DFT results

In experiments on Li3Au (Fm-3m), the volume is 15.64 Å³/atom (diffraction). When Li3Au [#225] is calculated with DFT (PBE), the cell volume per atom is 15.6 A^3/atom.

We ran DFT (PBE) on Li3Ca2Mg [#194] and found that its cell volume per atom is 27.6 A^3/atom.

We ran DFT (r2SCAN) on LiLa(CN2)2 [#11] and found that its cell volume per atom is 13.6 A^3/atom.

Measurements on Bi2O3 (P-421c) find a volume of 16.88 Å³/atom (diffraction). When Bi2O3 [#166] is calculated with DFT (PBE), the cell volume per atom is 20.3 A^3/atom.

When Li2Co3TeO8 [#12] is calculated with r²SCAN+U, the cell volume per atom is 10.2 A^3/atom.

When Ba2Ca2Mn3O9 [#143] is calculated with DFT (r2SCAN), the cell volume per atom is 13.3 A^3/atom.

When Be2NH [R-3m] is calculated with DFT (r2SCAN), the cell volume per atom is 7.0 A^3/atom.

We ran hybrid DFT (HSE06) on PbLuAgF6 [P-6] and found that its cell volume per atom is 13.8 A^3/atom.

We ran r²SCAN+rVV10 on HgIn2SeS3 [#11] and found that its cell volume per atom is 25.6 A^3/atom.

We ran r²SCAN+rVV10 on Gd2PBr2 [P-3m1] and found that its cell volume per atom is 27.7 A^3/atom.

Experimentally, LaN (Fm-3m) has a volume of 18.30 Å³/atom (diffraction). When LaN [#194] is calculated with DFT (PBE), the cell volume per atom is 21.6 A^3/atom.

When MnNi2Cu [#123] is calculated with DFT (r2SCAN), the cell volume per atom is 11.4 A^3/atom.

We ran DFT (r2SCAN) on MgPdAl2 [#225] and found that its cell volume per atom is 15.6 A^3/atom.

We ran r²SCAN+rVV10 on Cs2Mn4SnAs2 [#139] and found that its cell volume per atom is 26.0 A^3/atom.

When Y2GeTe [#166] is calculated with DFT (PBE), the cell volume per atom is 27.7 A^3/atom.

When SmMnB2 [Pnma] is calculated with DFT (r2SCAN), the cell volume per atom is 12.9 A^3/atom.

When La3SbSe3 [R3c] is calculated with r²SCAN+rVV10, the cell volume per atom is 28.1 A^3/atom.

We ran BEEF-vdW on Tc2Al5 [#12] and found that its cell volume per atom is 14.5 A^3/atom.

We ran DFT (r2SCAN) on LiSr2Nb3O10 [#119] and found that its cell volume per atom is 13.4 A^3/atom.

Experiment gives Ba2TiOF6 (Cc) a volume of 15.49 Å³/atom (diffraction). We ran hybrid DFT (HSE06) on Ba2TiOF6 [Cc] and found that its cell volume per atom is 15.6 A^3/atom.

As measured, NiCrO4 (Cmcm) has a volume of 11.57 Å³/atom (diffraction). We ran DFT (PBE) on NiCrO4 [#63] and found that its cell volume per atom is 11.7 A^3/atom.

When KTi2(BO3)3 [#176] is calculated with r²SCANh, the cell volume per atom is 12.0 A^3/atom.

We ran DFT (PBE) on Nd3CoNi2Ga3 [#174] and found that its cell volume per atom is 19.2 A^3/atom.

When CrNbVO6 [Pna21] is calculated with r²SCAN+U, the cell volume per atom is 10.4 A^3/atom.

We ran DFT (r2SCAN) on D022 Ni3Al and found that its cell volume per atom is 11.0 A^3/atom.

We ran DFT (r2SCAN) on RbRh2Sb2 [I4/mmm] and found that its cell volume per atom is 26.5 A^3/atom.

Experimentally, Fe3Pt (Pm-3m) has a volume of 14.49 Å³/atom (diffraction). We ran DFT (r2SCAN) on Fe3Pt [#166] and found that its cell volume per atom is 13.1 A^3/atom.

We ran DFT (PBE) on ScRhSi [Pnma] and found that its cell volume per atom is 16.1 A^3/atom.

We ran r²SCAN+rVV10 on LuAgOSe [#31] and found that its cell volume per atom is 17.5 A^3/atom.

We ran DFT (r2SCAN) on NbVW2 [#71] and found that its cell volume per atom is 15.7 A^3/atom.

When SrRhZn2 [#166] is calculated with DFT (r2SCAN), the cell volume per atom is 19.5 A^3/atom.

When As4O9F2 [#87] is calculated with r²SCAN+rVV10, the cell volume per atom is 13.3 A^3/atom.